Relaxed structures from a DFT study of Se on F's site in MgF2 (P42/mnm)

They can include metastable forms and reference structures, such as a clean host or a free molecule. Learned potentials proposed many of the starting structures, and made any amorphous part.

A periodic cell (F127Mg64Se, charge +2, atomic moments summing to 0.7 μB), relaxed in r2SCAN with forces of up to 0.11 eV/Å left:
192
Lattice="-9.2388 -9.2388 0 9.2388 -9.2388 0 0 -9.2388 12.1788" pbc="T T T"
F -1.382 -15.301 -0.001
Mg -4.617 -13.858 0
Mg 0.012 -13.866 0
F -3.216 -12.467 -0.001
F 1.409 -12.492 0
F 5.923 -12.529 0.001
F -5.983 -10.699 -0.001
F -1.368 -10.681 0
F 3.267 -10.718 0
Mg -4.586 -9.253 0
Mg 0.018 -9.263 0
Se -8.306 -9.229 0
Mg 4.475 -9.233 0.003
F 1.44 -7.866 0
F -3.24 -7.831 0
F 6.052 -7.808 0
F -6.098 -6.154 0
F 3.275 -6.072 0
F -1.385 -6.045 0
Mg -4.668 -4.709 0.001
Mg 0.024 -4.65 0.001
F -1.409 -1.744 0.005
F 5.753 -10.028 1.372
F 0.917 -14.844 1.499
F -3.708 -14.724 1.527
F -5.531 -13 1.516
F -0.905 -13.009 1.53
F 3.668 -13.045 1.524
Mg -2.292 -11.567 1.523
Mg 2.313 -11.59 1.526
F -3.695 -10.155 1.515
F 0.951 -10.166 1.51
F -5.572 -8.364 1.529
F -0.901 -8.355 1.504
F 3.729 -8.357 1.543
Mg -2.292 -6.951 1.52
Mg 2.321 -6.936 1.525
F -3.733 -5.565 1.53
F 0.966 -5.515 1.509
F -0.919 -3.814 1.541
F -1.093 -17.591 1.597
Mg -2.315 -16.003 1.618
Mg 6.898 -11.748 1.56
Mg -6.854 -11.624 1.568
Mg 2.404 -16.11 1.665
F -8.085 -9.98 1.829
F -3.221 -12.46 3.04
F 1.424 -12.478 3.041
F -7.848 -12.445 3.045
F -1.373 -10.667 3.03
F 3.313 -10.682 2.995
F 7.854 -10.683 2.996
Mg 0.013 -9.253 3.02
F -3.228 -7.845 3.029
F 1.407 -7.842 3.026
F -1.377 -6.047 3.031
F 3.248 -6.037 3.033
F -3.233 -17.022 3.055
F 1.333 -17.007 3.063
F -1.358 -15.256 3.113
F 3.254 -15.267 3.141
Mg 0.033 -13.86 3.073
Mg 4.627 -13.878 3.077
Mg -4.627 -13.846 3.073
F 5.974 -12.455 3.078
F -5.939 -10.711 3.068
Mg -4.589 -9.27 3.059
Mg 4.661 -9.23 3.062
Mg 0.031 -4.66 3.057
Mg -0.082 -18.43 3.163
F 8.337 -12.958 4.546
F 0.947 -10.155 4.524
F -0.911 -8.352 4.532
Mg -2.297 -6.942 4.546
Mg 2.328 -6.942 4.546
F 0.911 -19.363 4.593
F -0.958 -17.572 4.646
F 3.688 -17.604 4.553
Mg 2.308 -16.188 4.634
Mg -2.325 -16.149 4.627
F -3.695 -14.751 4.567
F 0.938 -14.767 4.59
F 5.557 -14.766 4.572
F -5.546 -12.96 4.579
F -0.898 -12.959 4.572
F 3.712 -12.96 4.575
Mg -2.292 -11.56 4.561
Mg 2.337 -11.552 4.557
Mg 6.952 -11.559 4.591
Mg -6.927 -11.541 4.592
F -3.672 -10.146 4.578
F 5.58 -10.132 4.551
F 3.717 -8.354 4.559
F 0.943 -5.53 4.567
Mg 0.013 -9.255 6.027
F 1.4 -21.679 6.101
F -1.373 -19.896 6.098
Mg -4.61 -18.486 6.092
F -3.241 -17.067 6.116
F 1.395 -17.091 6.124
F 6.005 -17.066 6.063
F -5.99 -15.281 6.063
F -1.384 -15.263 6.121
F 3.248 -15.285 6.114
Mg -9.226 -13.852 6.078
Mg -4.611 -13.858 6.09
Mg 0.011 -13.858 6.1
Mg 4.627 -13.862 6.088
F -3.214 -12.454 6.087
F 6.023 -12.456 6.093
F 1.396 -12.446 6.079
F -1.367 -10.66 6.082
F -5.993 -10.643 6.104
F 3.241 -10.647 6.073
Mg -4.603 -9.246 6.084
F 1.396 -7.85 6.052
F -1.381 -6.019 6.057
Mg 0.009 -18.494 6.15
Mg -6.932 -16.182 7.541
Mg 6.92 -16.145 7.55
F -0.952 -8.329 7.533
F -0.896 -22.191 7.605
Mg -2.296 -20.798 7.618
Mg 2.341 -20.785 7.621
F -3.678 -19.387 7.599
F -5.557 -17.605 7.624
F -0.914 -17.591 7.646
F 3.719 -17.593 7.616
Mg -2.303 -16.182 7.631
Mg 2.326 -16.184 7.631
F -8.301 -14.76 7.589
F -3.681 -14.762 7.606
F 0.941 -14.774 7.612
F 5.544 -14.752 7.61
F -5.523 -12.954 7.604
F -0.904 -12.965 7.633
F 3.69 -12.965 7.6
Mg -2.283 -11.559 7.59
Mg 2.31 -11.546 7.587
F -3.651 -10.129 7.629
F 0.913 -10.125 7.584
F 0.946 -19.392 7.654
F -5.983 -15.263 9.034
Mg -0.076 -9.189 9.014
Mg 0.034 -23.092 9.105
F -3.222 -21.7 9.139
F 1.426 -21.711 9.136
F -1.377 -19.903 9.147
Mg -4.594 -18.509 9.118
Mg 4.662 -18.462 9.113
F -3.234 -17.083 9.149
F -7.904 -17.001 9.112
F 6.01 -17.02 9.122
F -1.381 -15.289 9.147
F 3.25 -15.281 9.145
F 7.88 -15.246 9.065
Mg -4.612 -13.872 9.101
Mg 0.029 -13.904 9.123
Mg 4.611 -13.848 9.105
F -3.264 -12.449 9.105
F 1.386 -12.445 9.135
F 3.299 -10.716 9.109
F 3.319 -19.918 9.187
Mg 0.01 -18.491 9.158
F 1.408 -17.083 9.153
F -1.376 -10.684 9.189
F 1.165 -9.97 10.348
Mg -6.832 -16.105 10.511
F -0.904 -22.242 10.649
F -5.574 -17.602 10.648
F 3.735 -17.598 10.637
F 8.15 -17.583 10.574
Mg 6.926 -15.998 10.559
F -3.734 -14.803 10.648
F -0.919 -13.055 10.64
Mg -2.337 -11.749 10.625
Mg 2.384 -11.626 10.61
F 0.919 -24.079 10.679
F 3.667 -22.283 10.656
Mg -2.294 -20.803 10.656
Mg 2.313 -20.827 10.653
F -3.697 -19.392 10.662
F 0.95 -19.405 10.667
F -0.904 -17.595 10.675
Mg -2.295 -16.191 10.66
Mg 2.323 -16.177 10.655
F 0.966 -14.756 10.67
F 5.529 -14.724 10.652
F 3.705 -13.004 10.661
F 5.773 -19.26 10.823
Mg 7.402 -18.427 12.169
F 1.362 -12.368 12.178

A periodic cell (F127Mg64Se, charge +5), relaxed in r2SCAN with forces of up to 0.11 eV/Å left:
192
Lattice="-9.2388 -9.2388 0 9.2388 -9.2388 0 0 -9.2388 12.1788" pbc="T T T"
F -1.294 -15.257 0.039
Mg -4.604 -13.846 0.01
F 1.429 -12.516 0.042
F 7.77 -10.687 0.015
F -5.981 -10.621 0.019
Mg 4.631 -9.216 -0.001
F 6.111 -7.874 0.012
F -3.309 -7.841 0.016
F 1.372 -7.82 0.031
F -1.463 -6.007 0.001
Mg -0.017 -4.615 0.02
F 1.367 -3.153 0.036
F 5.938 -12.429 0.051
F -6.204 -6.318 0.147
F 3.234 -5.994 0.051
F -0.927 -12.864 1.284
Se 2.105 -16.521 1.439
Mg -2.343 -11.422 1.421
Mg 2.248 -11.376 1.448
F -0.694 -17.464 1.494
Mg -2.295 -16.18 1.505
F -3.631 -14.741 1.522
Mg -6.886 -11.571 1.526
Mg 6.905 -11.528 1.519
F -3.764 -10.094 1.546
F 0.84 -10.106 1.498
F 5.517 -10.14 1.53
F -8.197 -9.942 1.465
F -5.708 -8.383 1.514
F -0.985 -8.346 1.534
F 3.693 -8.347 1.523
Mg -2.315 -6.943 1.498
Mg 2.294 -6.914 1.523
F -3.798 -5.551 1.461
F 0.87 -5.519 1.543
F -0.968 -3.7 1.526
F 1.104 -14.904 1.642
F -5.436 -12.897 1.567
F 3.458 -13.187 1.694
F 3.145 -15.606 2.609
F -3.139 -17.093 3.029
F -1.353 -15.23 3.031
Mg -4.599 -13.903 3.044
F -7.873 -12.381 3.026
F 1.127 -12.371 2.997
F -1.376 -10.721 3.045
F 3.193 -10.713 3.034
F -6.025 -10.578 3.041
F 7.832 -10.633 3.006
Mg -0.03 -9.197 3.034
Mg 4.625 -9.211 3.032
F -3.329 -7.801 3.018
F 1.379 -7.836 3.021
F 3.24 -6.019 3.018
F -1.572 -5.934 3.045
Mg -0.03 -4.596 3.034
Mg -0.057 -18.578 3.077
F 1.48 -17.123 3.088
Mg 2.165 -13.884 3.075
Mg 5.033 -13.863 3.068
Mg -0.99 -13.393 3.058
F -2.898 -12.616 3.053
F 6.029 -12.339 3.053
Mg -4.549 -9.316 3.156
F 3.523 -13.222 4.272
F 1.2 -14.815 4.427
F -0.821 -17.535 4.545
F -3.627 -14.744 4.549
F -5.442 -12.887 4.507
F 8.29 -12.924 4.541
F 5.533 -10.126 4.537
F -0.975 -8.352 4.535
F 3.69 -8.347 4.536
Mg 2.301 -6.909 4.506
F 0.877 -5.521 4.514
F 0.952 -19.32 4.574
F 3.716 -17.568 4.569
Mg -2.287 -16.194 4.589
F 5.43 -14.859 4.619
Mg -6.918 -11.558 4.576
Mg 6.94 -11.498 4.593
Mg 2.275 -11.35 4.637
F -3.696 -10.152 4.628
F 0.849 -10.109 4.563
Mg -2.32 -6.96 4.598
Mg -2.293 -11.442 4.714
F -0.885 -12.851 4.816
Mg 2.287 -16.383 4.909
F -5.996 -15.225 5.985
F 1.49 -12.496 6.029
F 5.932 -12.472 6.007
F 1.385 -7.821 6.003
Mg -0.014 -4.616 6.042
F -1.423 -19.875 6.082
F 3.216 -19.851 6.08
Mg -4.594 -18.446 6.065
F -3.188 -17.065 6.08
F 6.006 -17.096 6.11
F -1.292 -15.273 6.055
F 7.812 -15.261 6.076
Mg -4.593 -13.828 6.066
F -7.84 -12.456 6.062
F -3.206 -12.414 6.131
F 3.274 -10.657 6.101
Mg -0.018 -9.179 6.106
Mg -0.043 -18.519 6.164
Mg 4.64 -18.505 6.193
F 3.208 -15.296 6.178
Mg 4.626 -13.922 6.198
Mg 0.049 -13.848 6.209
F -1.402 -10.564 6.179
F 1.328 -17.118 6.301
F -0.945 -22.197 7.545
Mg -6.922 -16.147 7.45
Mg -2.344 -20.805 7.589
Mg 2.309 -20.79 7.604
F -3.712 -19.387 7.565
F 0.897 -19.417 7.644
F -5.541 -17.552 7.559
F -0.942 -17.575 7.646
Mg 6.94 -16.176 7.638
Mg -2.292 -16.147 7.617
F -8.326 -14.771 7.554
F -3.66 -14.731 7.566
F 3.696 -12.974 7.633
F -5.513 -12.921 7.576
Mg 2.325 -11.551 7.646
F 0.931 -10.149 7.579
F -0.889 -8.304 7.635
F 3.703 -17.561 7.651
F 0.946 -14.751 7.68
F 5.538 -14.793 7.668
F -0.88 -12.919 7.666
Mg -2.285 -11.53 7.68
F -3.697 -10.153 7.681
Mg 2.307 -16.176 7.788
F -5.965 -15.214 8.938
Mg -0.009 -23.093 9.025
Mg -4.625 -18.473 9.048
F -7.807 -17.065 9.025
F -3.235 -21.709 9.103
F 1.412 -21.746 9.13
F -1.403 -19.89 9.087
F 3.227 -19.894 9.143
F -3.286 -17.034 9.128
Mg -4.592 -13.829 9.067
F 3.214 -10.612 9.15
Mg 0.037 -9.235 9.111
Mg -0.015 -18.489 9.155
Mg 4.619 -18.469 9.181
F 1.383 -17.09 9.235
F 6.053 -17.09 9.175
F 3.239 -15.253 9.224
F 7.885 -15.267 9.152
F -1.428 -15.222 9.152
Mg 4.627 -13.865 9.188
Mg -0.006 -13.842 9.2
F -3.226 -12.462 9.171
F 1.381 -12.42 9.166
F -1.366 -10.617 9.213
Mg -6.824 -16.1 10.325
F -0.9 -22.175 10.541
F -3.698 -19.384 10.536
Mg -2.308 -20.785 10.575
Mg 2.296 -20.785 10.617
F -0.96 -17.555 10.647
Mg -2.337 -16.159 10.638
F 0.988 -24.096 10.72
F 3.614 -22.303 10.687
F 0.882 -19.419 10.695
F 5.531 -19.391 10.685
F -5.617 -17.556 10.717
F 3.712 -17.555 10.697
F 8.468 -17.494 10.718
Mg 2.307 -16.15 10.726
Mg 6.958 -16.158 10.656
F -3.842 -14.825 10.682
F 0.909 -14.744 10.703
F 5.585 -14.748 10.707
F -0.948 -12.939 10.708
F 3.714 -12.935 10.69
Mg -2.348 -11.563 10.656
Mg 2.322 -11.551 10.667
F 0.996 -10.033 10.721
Mg -0.05 -23.017 12.006
Mg -4.518 -18.593 12.044
Mg 4.644 -23.036 12.144
F -3.24 -21.623 12.148
F -1.458 -19.802 12.111
Mg -0.036 -18.416 12.147
Mg -0.151 -9.4 12.141
F 3.263 -19.931 12.156

A periodic cell (F127Mg64Se, charge +4, atomic moments summing to 0.8 μB), relaxed in r2SCAN:
192
Lattice="-9.2388 -9.2388 0 9.2388 -9.2388 0 0 -9.2388 12.1788" pbc="T T T"
F -1.32 -15.251 0.047
Mg -4.63 -13.839 0.006
F 1.405 -12.458 0.038
F 5.909 -12.45 0.027
F 7.738 -10.702 0.015
F -6.015 -10.601 0.016
F 6.08 -7.864 0
F 1.357 -7.814 0.006
F -6.169 -6.228 0.015
F 3.214 -5.998 0.018
Mg -0.031 -4.617 0.009
F 1.342 -3.151 0.018
Se 2.1 -16.449 1.375
F -0.962 -12.899 1.423
Mg 2.263 -11.35 1.443
F -3.788 -5.581 1.429
F -0.774 -17.493 1.491
Mg -2.34 -16.168 1.506
F -3.68 -14.74 1.511
F -5.514 -12.915 1.534
Mg -6.926 -11.56 1.521
Mg 6.859 -11.569 1.521
Mg -2.369 -11.478 1.491
F 5.489 -10.158 1.522
F -3.777 -10.065 1.532
F 0.843 -10.093 1.498
F -8.262 -9.995 1.472
F -5.734 -8.311 1.481
F -0.982 -8.334 1.522
F 3.68 -8.342 1.505
Mg -2.323 -6.952 1.491
Mg 2.285 -6.907 1.509
F 0.865 -5.511 1.533
F -0.986 -3.716 1.517
F 0.997 -14.631 1.686
F 3.501 -13.162 1.676
F -3.191 -17.098 3.021
F 1.471 -17.104 3.033
F -1.409 -15.279 3.029
Mg -4.618 -13.858 3.035
F -3.147 -12.472 3.045
F -7.903 -12.381 3.026
F 1.22 -12.343 3.021
F -1.416 -10.655 3.045
F 3.188 -10.665 3.021
F 7.796 -10.655 3.003
F -6.036 -10.58 3.024
Mg -0.046 -9.197 3.034
Mg 4.604 -9.209 3.027
F -3.337 -7.784 3.038
F 1.364 -7.827 3.012
F -1.557 -5.955 3.039
F 3.227 -6.017 3.012
Mg -0.043 -4.599 3.036
Mg -0.089 -18.57 3.06
Mg 5.006 -14.006 3.093
Mg 2.311 -13.85 3.081
Mg -0.443 -13.674 3.064
F 5.999 -12.434 3.054
F 3.414 -15.37 3.226
Mg -4.547 -9.325 3.166
F 1.062 -14.675 4.336
F 3.552 -13.048 4.364
F 0.929 -19.321 4.548
F -0.872 -17.538 4.523
F -3.677 -14.745 4.543
F -5.518 -12.91 4.523
F 5.505 -10.14 4.532
F -0.969 -8.337 4.544
F 3.673 -8.349 4.542
Mg 2.288 -6.909 4.506
F 0.869 -5.517 4.524
F 3.705 -17.634 4.598
Mg -2.332 -16.182 4.574
F 8.272 -12.94 4.553
Mg -6.942 -11.544 4.568
Mg -2.326 -11.516 4.627
Mg 6.914 -11.517 4.587
Mg 2.302 -11.341 4.638
F -3.689 -10.152 4.644
F 0.864 -10.096 4.557
Mg -2.308 -6.951 4.617
F 5.55 -14.772 4.719
F -0.936 -12.913 4.694
Mg 2.385 -16.275 4.757
F -1.324 -15.264 6.04
F -6.019 -15.237 5.999
F 1.433 -12.453 6.033
F 1.36 -7.821 6.013
F 1.369 -21.678 6.064
F -1.416 -19.856 6.067
F 3.207 -19.866 6.082
Mg -0.026 -18.472 6.116
Mg -4.605 -18.446 6.068
F -3.209 -17.063 6.076
F 5.993 -17.083 6.115
F 1.349 -17.034 6.146
F 3.192 -15.216 6.135
Mg 9.218 -13.852 6.06
Mg -4.624 -13.832 6.056
F -3.228 -12.43 6.115
F 5.937 -12.418 6.057
F -1.404 -10.614 6.119
F 3.258 -10.639 6.128
Mg -0.042 -9.198 6.098
F -1.397 -6.038 6.107
Mg 4.624 -18.504 6.177
Mg -0.004 -13.813 6.18
Mg 4.617 -13.849 6.194
Mg -6.946 -16.152 7.463
F -0.948 -22.186 7.569
Mg -2.329 -20.773 7.597
Mg 2.289 -20.781 7.595
F -3.711 -19.365 7.578
F 0.905 -19.371 7.61
F -5.559 -17.551 7.565
F -0.931 -17.552 7.615
F 3.686 -17.544 7.63
Mg 6.918 -16.164 7.639
Mg -2.307 -16.143 7.6
F -8.332 -14.758 7.583
F -3.683 -14.734 7.561
F 0.922 -14.725 7.638
F -5.542 -12.926 7.576
F 3.675 -12.943 7.645
Mg -2.309 -11.52 7.642
Mg 2.293 -11.536 7.646
F 0.905 -10.136 7.591
F -0.926 -8.321 7.633
Mg 2.291 -16.148 7.707
F 5.524 -14.764 7.662
F -0.911 -12.913 7.652
F -3.706 -10.136 7.671
F -5.983 -15.218 8.949
F -7.837 -17.056 9.044
Mg -0.024 -23.083 9.064
F -3.235 -21.69 9.112
F 1.385 -21.716 9.128
F -1.396 -19.878 9.105
F 3.214 -19.882 9.13
Mg -4.642 -18.465 9.056
Mg -0.016 -18.469 9.132
F -3.286 -17.036 9.117
F -1.43 -15.228 9.133
Mg -4.609 -13.827 9.062
F -3.245 -12.453 9.144
Mg 0.004 -9.229 9.117
Mg 4.601 -18.452 9.163
F 1.371 -17.061 9.177
F 6.032 -17.073 9.176
F 7.868 -15.261 9.156
F 3.218 -15.239 9.181
Mg -0.021 -13.838 9.178
Mg 4.614 -13.847 9.18
F 1.356 -12.41 9.163
F -1.388 -10.623 9.196
F 3.192 -10.603 9.151
Mg -6.853 -16.085 10.347
F -3.707 -19.379 10.541
F -0.91 -22.175 10.595
Mg -2.314 -20.779 10.604
Mg 2.284 -20.772 10.612
F -0.969 -17.559 10.636
Mg -2.344 -16.155 10.626
Mg -2.371 -11.57 10.643
F 0.949 -24.068 10.727
F 3.603 -22.286 10.671
F 0.882 -19.39 10.675
F 5.516 -19.384 10.667
F -5.627 -17.558 10.695
F 3.695 -17.55 10.679
F 8.432 -17.499 10.72
Mg 2.292 -16.145 10.688
Mg 6.943 -16.142 10.662
F -3.827 -14.808 10.654
F 0.896 -14.737 10.681
F 5.563 -14.737 10.697
F -0.968 -12.947 10.69
F 3.694 -12.923 10.681
Mg 2.298 -11.54 10.665
F 0.957 -10.04 10.719
Mg -4.537 -18.583 12.046
Mg 4.606 -23.072 12.139
Mg -0.058 -23.003 12.09
F 3.255 -19.911 12.136
Mg -0.052 -18.426 12.145
F -3.26 -21.626 12.159
F -1.46 -19.833 12.154
Mg 4.62 -18.45 12.165
F -3.31 -17.08 12.172
F -1.46 -15.258 12.167
Mg -0.181 -9.401 12.154

A periodic cell (F51Mg26Se, charge +1, atomic moments summing to 1.4 μB), relaxed in r2SCAN with forces of up to 0.11 eV/Å left:
78
Lattice="9.2388 0 -3.0447 0 4.6194 -9.1341 4.6194 9.2388 0" pbc="T T T"
F 8.184 5.369 -10.657
Mg 6.908 6.9 -10.656
F 10.246 8.355 -10.643
F 8.32 10.101 -10.632
Mg 11.431 11.407 -10.592
F 10.132 12.918 -10.646
F 10.705 6.065 -9.229
F 7.868 7.786 -9.162
F 12.442 12.399 -9.153
Mg 4.666 4.64 -9.131
Mg 9.239 4.602 -9.144
Se 1.266 5.942 -9.103
F 6.01 6.05 -9.123
F 3.371 7.94 -9.149
Mg 9.228 9.189 -9.108
Mg 4.72 9.325 -9.133
F 10.609 10.58 -9.053
F 6.066 10.689 -9.133
F 7.832 12.539 -9.139
F 5.551 3.72 -7.617
F 8.327 5.499 -7.636
F 3.775 5.619 -7.609
Mg 6.951 6.927 -7.611
F 5.548 8.346 -7.59
F 10.146 8.282 -7.602
F 3.688 10.075 -7.568
F 8.325 10.131 -7.619
F 13.024 10.199 -7.563
Mg 11.565 11.54 -7.595
Mg 6.986 11.58 -7.62
F 5.44 12.846 -7.62
Mg 2.658 7.25 -7.46
F 7.865 3.167 -6.062
F 3.246 3.263 -6.12
Mg 4.668 4.631 -6.093
Mg 9.212 4.572 -6.112
F 10.611 5.942 -6.147
F 6.044 6.044 -6.086
F 7.865 7.832 -6.103
Mg 9.249 9.23 -6.094
F 10.622 10.636 -6.099
F 6.082 10.668 -6.116
Mg 4.723 9.311 -6.032
F 3.34 7.938 -5.874
Mg 2.334 2.311 -4.607
Mg 6.908 2.269 -4.575
F 0.92 3.694 -4.593
F 10.231 3.73 -4.581
F 5.62 3.753 -4.584
F 8.324 5.488 -4.58
F 3.762 5.571 -4.6
Mg 11.431 6.784 -4.61
Mg 6.975 6.95 -4.575
F 10.136 8.284 -4.574
F 12.821 9.998 -4.56
F 8.339 10.142 -4.569
Mg 2.313 6.903 -4.536
F 5.626 8.396 -4.516
F 3.355 3.31 -3.249
Mg 4.72 4.705 -3.095
Mg 9.251 9.219 -3.054
F 5.997 1.394 -3.048
F 1.479 1.467 -2.955
F 7.911 3.106 -3.045
Mg 9.188 4.577 -3.045
F 10.54 5.933 -3.036
F 6.085 6.059 -3.045
F 12.272 7.529 -3.033
F 3.211 7.784 -2.998
F 7.869 7.844 -3.025
Mg 13.484 8.854 -3.045
Mg 4.635 9.226 -3.02
Mg 2.628 2.606 -1.678
F 5.574 3.744 -1.554
F 3.697 5.468 -1.558
F 3.765 0.988 -1.521
Mg 6.981 6.945 -1.525
F 5.453 8.233 -1.5

A periodic cell (F51Mg26Se, charge +1, atomic moments summing to 1.4 μB), relaxed in r2SCAN with forces of up to 0.31 eV/Å left:
78
Lattice="9.2388 0 -3.0447 0 4.6194 -9.1341 4.6194 9.2388 0" pbc="T T T"
Mg 6.879 6.907 -10.652
F 8.179 5.403 -10.648
F 10.19 8.325 -10.644
F 8.31 10.125 -10.633
Mg 11.41 11.411 -10.589
F 10.094 12.905 -10.642
Se 1.315 5.837 -9.168
F 10.679 6.054 -9.203
F 7.823 7.807 -9.156
Mg 4.646 4.641 -9.131
Mg 9.207 4.599 -9.132
F 5.998 6.038 -9.114
F 3.313 7.957 -9.105
Mg 9.191 9.199 -9.109
Mg 4.684 9.316 -9.12
F 10.594 10.568 -9.057
F 6.05 10.657 -9.14
F 12.386 12.419 -9.138
F 7.77 12.568 -9.14
F 5.504 3.709 -7.611
F 8.303 5.51 -7.626
F 3.75 5.636 -7.601
Mg 6.923 6.933 -7.603
Mg 11.518 6.91 -7.572
F 10.102 8.284 -7.604
F 5.529 8.353 -7.584
F 3.681 10.11 -7.563
F 8.304 10.151 -7.615
F 12.988 10.198 -7.562
Mg 11.531 11.539 -7.588
Mg 6.932 11.568 -7.616
F 5.361 12.796 -7.596
Mg 2.582 7.227 -7.426
F 7.832 3.178 -6.059
F 3.195 3.27 -6.125
Mg 4.629 4.631 -6.089
Mg 9.185 4.579 -6.107
F 10.585 5.947 -6.139
F 6.017 6.036 -6.085
F 7.833 7.839 -6.094
Mg 9.218 9.233 -6.091
F 6.055 10.645 -6.101
F 10.605 10.625 -6.093
Mg 4.684 9.303 -6.031
F 3.285 7.949 -5.877
Mg 2.3 2.307 -4.607
Mg 6.885 2.278 -4.572
F 0.877 3.685 -4.584
F 5.572 3.738 -4.587
F 10.208 3.741 -4.581
F 8.304 5.497 -4.575
F 3.737 5.587 -4.595
Mg 11.408 6.789 -4.606
Mg 6.944 6.946 -4.572
F 10.097 8.275 -4.572
F 12.808 10.014 -4.553
F 8.325 10.156 -4.569
F 5.576 8.371 -4.523
F 3.305 3.328 -3.256
F 6.004 1.37 -3.053
Mg 4.684 4.7 -3.098
Mg 9.227 9.223 -3.056
F 1.457 1.451 -2.968
F 7.86 3.139 -3.039
Mg 9.173 4.579 -3.043
F 10.533 5.92 -3.027
F 6.065 6.032 -3.049
F 12.226 7.555 -3.035
F 3.162 7.795 -3.004
F 7.825 7.861 -3.02
Mg 13.429 8.879 -3.016
Mg 4.598 9.219 -3.028
Mg 2.62 2.641 -1.678
F 5.511 3.72 -1.55
F 3.667 5.466 -1.553
F 3.794 1.025 -1.547
Mg 6.943 6.937 -1.524
F 5.39 8.189 -1.526

A periodic cell (F51Mg26Se, charge +3), relaxed in r2SCAN with forces of up to 0.27 eV/Å left:
78
Lattice="9.2388 0 -3.0447 0 4.6194 -9.1341 4.6194 9.2388 0" pbc="T T T"
F 8.442 5.662 -10.679
F 10.118 13.008 -10.662
Mg 6.853 7.058 -10.619
F 10.138 8.243 -10.638
F 8.282 10.03 -10.577
Mg 11.49 11.554 -10.606
F 5.818 10.944 -9.237
F 12.48 12.539 -9.188
Mg 4.655 4.702 -9.11
F 6.006 6.107 -9.139
F 3.12 7.767 -9.094
F 7.874 7.814 -9.111
Mg 4.536 9.144 -9.061
Mg 9.292 9.191 -9.074
F 10.597 10.683 -9.098
F 7.884 12.516 -9.087
Mg 9.251 4.688 -8.97
Se 0.303 5.032 -9.011
F 10.635 6.112 -9.042
F 5.551 3.82 -7.595
F 3.653 5.587 -7.613
Mg 6.933 6.98 -7.576
F 5.547 8.406 -7.601
F 3.658 10.133 -7.621
F 8.28 10.15 -7.647
F 12.92 10.253 -7.645
Mg 7.01 11.604 -7.584
Mg 11.512 11.636 -7.61
F 1.12 4.005 -7.513
F 8.265 5.54 -7.544
Mg 11.575 6.995 -7.512
F 10.212 8.396 -7.515
Mg 2.409 7.05 -7.406
F 7.838 3.215 -6.056
F 3.269 3.287 -6.083
Mg 4.622 4.716 -6.083
F 10.572 6.041 -6.095
F 5.975 6.136 -6.051
F 7.853 7.89 -6.077
Mg 4.648 9.339 -6.081
Mg 9.194 9.335 -6.081
F 10.624 10.702 -6.064
F 5.98 10.787 -6.139
Mg 9.167 4.623 -6.039
F 3.28 7.926 -5.95
Mg 2.321 2.405 -4.604
Mg 6.844 2.395 -4.559
F 5.581 3.861 -4.554
Mg 6.918 7.029 -4.579
F 10.097 8.452 -4.555
F 8.288 10.23 -4.557
F 8.478 1.11 -4.5
F 10.148 3.727 -4.51
F 0.918 3.768 -4.498
F 3.733 5.626 -4.508
F 8.281 5.551 -4.49
Mg 11.039 6.831 -4.46
F 5.56 8.465 -4.533
F 12.306 7.551 -3.177
F 3.288 3.286 -3.103
Mg 4.635 4.646 -3.071
F 7.927 7.854 -3.097
Mg 4.643 9.486 -3.148
F 5.999 1.482 -3.003
F 1.411 1.56 -3.048
F 7.795 3.214 -3.018
Mg 9.176 4.542 -2.984
Mg 9.21 9.362 -3.033
F 10.446 5.973 -2.88
F 5.834 6.277 -2.774
F 3.393 7.861 -2.792
Mg 2.397 2.468 -1.635
F 5.802 8.572 -1.649
F 3.623 0.952 -1.476
F 5.489 3.827 -1.481
F 3.58 5.482 -1.493
Mg 7.295 6.997 -1.528
Mg 4.521 7.145 -1.34

A periodic cell (F51Mg26Se, charge +3), relaxed in r2SCAN with forces of up to 0.45 eV/Å left:
78
Lattice="9.2388 0 -3.0447 0 4.6194 -9.1341 4.6194 9.2388 0" pbc="T T T"
Mg 6.838 6.935 -10.69
F 10.027 8.242 -10.703
F 8.28 10.093 -10.686
Mg 11.452 11.413 -10.688
F 10.212 12.944 -10.73
F 8.179 5.42 -10.634
Mg 4.676 4.45 -9.224
F 10.34 6.095 -9.21
F 3.361 7.711 -9.197
F 7.87 7.786 -9.213
Mg 4.62 9.413 -9.23
F 5.978 10.747 -9.164
F 7.924 12.344 -9.179
F 12.439 12.254 -9.188
Mg 9.092 4.41 -9.148
Mg 9.11 9.318 -9.079
F 10.566 10.58 -9.141
F 5.783 6.17 -8.978
Se 1.728 6.687 -7.771
F 5.609 3.704 -7.654
F 0.958 3.845 -7.657
F 3.628 5.238 -7.675
F 8.284 5.408 -7.666
F 10.165 8.317 -7.683
F 5.579 8.426 -7.663
Mg 6.944 11.588 -7.654
Mg 7.149 6.938 -7.648
F 3.625 10.009 -7.636
F 8.233 10.09 -7.567
Mg 11.531 11.48 -7.598
Mg 4.35 6.985 -7.52
F 12.924 10.134 -7.526
F 5.784 6.172 -6.316
F 10.626 6.014 -6.177
F 5.955 10.778 -6.163
F 3.275 3.141 -6.13
F 7.875 3.163 -6.103
Mg 4.689 4.421 -6.074
Mg 9.271 4.553 -6.133
F 7.879 7.798 -6.111
Mg 9.255 9.229 -6.086
F 10.597 10.654 -6.078
F 3.521 7.825 -5.961
Mg 4.634 9.438 -6.005
F 3.688 5.501 -4.701
F 8.223 5.507 -4.717
Mg 2.33 2.291 -4.636
Mg 6.945 2.28 -4.575
F 0.946 3.72 -4.635
F 5.651 3.769 -4.557
Mg 11.47 6.869 -4.598
Mg 6.915 7.005 -4.59
F 10.163 8.317 -4.589
F 5.637 8.476 -4.565
F 8.287 10.096 -4.59
F 8.36 0.91 -4.499
F 10.19 3.663 -4.513
Mg 2.432 7.021 -4.497
F 3.316 3.251 -3.208
Mg 9.053 4.691 -3.18
F 5.964 1.416 -3.057
F 1.424 1.478 -3.05
Mg 4.647 4.682 -3.115
F 10.542 5.933 -3.081
F 5.974 6.114 -3.089
F 7.887 7.796 -3.061
Mg 9.23 9.225 -3.089
F 7.854 3.169 -3.034
F 12.431 7.637 -3.048
F 3.296 7.83 -2.965
Mg 13.651 9.073 -3.041
Mg 4.679 9.272 -2.997
Mg 2.485 2.425 -1.729
F 3.619 5.468 -1.603
Mg 6.927 6.963 -1.563
F 3.672 0.868 -1.496
F 5.523 3.775 -1.538
F 5.613 8.457 -1.433
